Simulation summary

* Co$_{4}$S$_{3}$OCl$_{4}$ [P3m1]: r²SCAN+rVV10 (remark: without LO-TO splitting) highest zone-center phonon 525 cm⁻¹
* ZnIn$_{2}$SiO$_{6}$ [R-3]: PBEsol (remark: without LO-TO splitting) highest zone-center phonon 714 cm⁻¹
* lonsdaleite Si: SCC-DFTB (tight binding) (remark: without LO-TO splitting) highest zone-center phonon 509 cm⁻¹; vs experimental value: highest zone-centre phonon = 516 cm⁻¹ (4-layer polytype, powder, Raman at room temperature)
* B1 InP, uniaxial strain ε = -1.5% along [111]: PBEsol (remark: without LO-TO splitting) highest zone-center phonon 177 cm⁻¹; vs experimental value: unstrained InP (zincblende, F-43m): highest zone-centre phonon = 308.2 cm⁻¹ (4.2 K, quoted from earlier work)
* scandium aluminum oxide Sc$_{3}$AlO$_{6}$ [P-3m1]: SevenNet-l3i5 (machine-learned potential) (remark: without LO-TO splitting) highest zone-center phonon 661 cm⁻¹
* intermetallic MnCo$_{2}$Pd [P4mm], at a pressure of 6 GPa: r2SCAN (remark: without LO-TO splitting) highest zone-center phonon 278 cm⁻¹
* intermetallic Ti$_{4}$WCo$_{3}$ [P4/mmm]: EAM (force field) (remark: without LO-TO splitting) highest zone-center phonon 267 cm⁻¹
* Ba$_{4}$N$_{2}$FI [R-3m], cell parameters taken from Ba$_{4}$N$_{2}$FBr: r2SCAN (remark: without LO-TO splitting) highest zone-center phonon 424 cm⁻¹
* ordered InP$_{0.8}$Sb$_{0.2}$ [I-4]: GFN1-xTB (tight binding) (remark: without LO-TO splitting) highest zone-center phonon 346 cm⁻¹
* MoSi2-type Cr$_{2}$Al, uniaxial strain ε = +1% along [100]: LDA (remark: without LO-TO splitting) highest zone-center phonon 403 cm⁻¹
* Pt$_{5}$S$_{3}$Se$_{5}$Te$_{2}$ [P3m1], at a pressure of 4 GPa: rVV10 (remark: without LO-TO splitting) highest zone-center phonon 291 cm⁻¹
* ZnNbPt2 [P4/mmm]: r2SCAN (remark: without LO-TO splitting) highest zone-center phonon 229 cm⁻¹
* vanadium sulfide VS$_{2}$ [P6$_{3}$mc]: r²SCAN+D3(BJ) (remark: not the ground state; doubtful; without LO-TO splitting) highest zone-center phonon 458 cm⁻¹; vs experimental value: VS2 (P-3m1): highest zone-centre phonon = 390 cm⁻¹ (powder, 5 K, far-infrared absorption in a CsI pellet)
* cobalt boride CoB [P6$_{3}$/mmc]: r2SCAN (remark: without LO-TO splitting) highest zone-center phonon 757 cm⁻¹
* cesium nickel selenide Cs$_{2}$Ni$_{3}$Se$_{4}$ [Fmmm]: PBEsol (remark: without LO-TO splitting) highest zone-center phonon 308 cm⁻¹
* LuGeTe3 [P-31m]: rev-vdW-DF2 (remark: without LO-TO splitting) highest zone-center phonon 272 cm⁻¹
* intermetallic BaPt [R-3m]: HSE06 (remark: without LO-TO splitting) highest zone-center phonon 131 cm⁻¹
* BeCd$_{3}$SeTe$_{3}$ [Cm]: r2SCAN (remark: without LO-TO splitting) highest zone-center phonon 418 cm⁻¹
* NiCu2Zn [Fm-3m]: PBEsol (remark: without LO-TO splitting) highest zone-center phonon 249 cm⁻¹
* intermetallic Ti$_{3}$Fe$_{2}$Zn [P4/mmm]: HSEsol (remark: without LO-TO splitting) highest zone-center phonon 380 cm⁻¹
* CdLa3O [Pm-3m]: SevenNet-l3i5 (machine-learned potential) (remark: without LO-TO splitting) highest zone-center phonon 259 cm⁻¹
* CuGa$_{3}$As$_{2}$Te$_{2}$ [P-4m2], (110) plane strained biaxially by +1%, remaining dimensions unchanged: PBEsol (remark: without LO-TO splitting) highest zone-center phonon 247 cm⁻¹
* CdInSbS [R3m]: vdW-DF2 (remark: without LO-TO splitting) highest zone-center phonon 229 cm⁻¹
* fluorite CdF$_{2}$: PET-OMAD-S (machine-learned potential) (remark: without LO-TO splitting) highest zone-center phonon 301 cm⁻¹; vs experimental value: highest zone-centre phonon = 315 cm⁻¹ (300 K, Raman scattering)